First-principles data

compound; symmetry; system; method; remark; calculated smallest direct gap [eV]; experiment
SrHfO3; R-3, no. 148; -; TASK; -; 6.887; SrHfO3 (Pnma): band gap = 6.1 eV (film, spectroscopic ellipsometry)
BaScO2F; P4/mmm; -; r2SCAN0+SOC; -; 6.327; -
ZnIn2ZrN4; I-4, no. 82; at the lattice parameters of ZnSc2ZrN4; HSE06 hybrid DFT; -; 2.970; -
MgAl2B2O7; R32, no. 155; -; HSE12s; -; 6.827; -
ZnGeO3; Amm2, no. 38; +2.4% uniaxial deformation along [010], cell otherwise fixed; DFT (PBEsol); -; 1.315; -
BaSrS2O8; R-3; on the lattice of BaSrSe2O8; HISS+SOC; -; 8.485; -
γ-InSe; R3m, no. 160; +1.5% [1-100]/[0001] shear strain; DD-RSH-CAM; -; 1.478; unstrained InSe (rhombohedral, R3m): smallest direct gap = 1.35 eV
NaF2H; P6_3/mmc, no. 194; -; HSE06 hybrid DFT; -; 9.235; -
OsBiSb; Pmn21; -; HSE06 hybrid DFT; -; 1.178; -
LiCuGa2Se4; I-42m; +1% uniaxial strain along [100]; mBJ; -; 1.216; -
LaSI; R-3m, no. 166; -; LDA (VWN); -; 2.790; -
AgAuS; P2_1/m, no. 11; -2% (100) biaxial strain; r2SCANh; -; 0.969; -
Na3PS4; Pmn21; on the lattice of Ag3PS4; DFT (PBEsol); -; 2.317; unstrained Na3PS4 (P-421c): band gap = 4.05 eV (powder, UV-vis diffuse reflectance)
SrGa4O7; C2/c, no. 15; uniaxial [001] strain of +0.8%; r2SCAN+D4; -; 3.268; -
CaMo2O4; I4_1/amd, no. 141; -; r2SCAN meta-GGA; -; 1.017; -
InAlAsSb; Pmm2; -; HISS+SOC; -; 1.117; -
AlPTeSe3; P1, no. 1; -; OFR2; -; 1.148; -
ZrPtSSe3; Pm, no. 6; -; HSE12s; -; 1.161; -
CsI2; C2/m, no. 12; under biaxial strain of +2% in the (100) plane, other dimensions fixed; DFT (PBEsol); -; 1.746; -
GeSi5; P3m1, no. 156; -; HSE06 hybrid DFT; -; 2.201; -
Pb3SnS4; P4/mmm, no. 123; -; HISS; -; 0.363; -
Sr3Bi2O8; R-3m, no. 166; -; r2SCAN meta-GGA; -; 1.744; -
CaMn2O8; P-3m1; -; HSE06+D3; doubtful: it relaxed to a cell whose proportions differ from the given one's by over 8%; 3.191; -
SrTiSi2O7; Cmcm; -0.75% uniaxial strain along [001]; GW (G0W0@HSE06); -; 7.429; -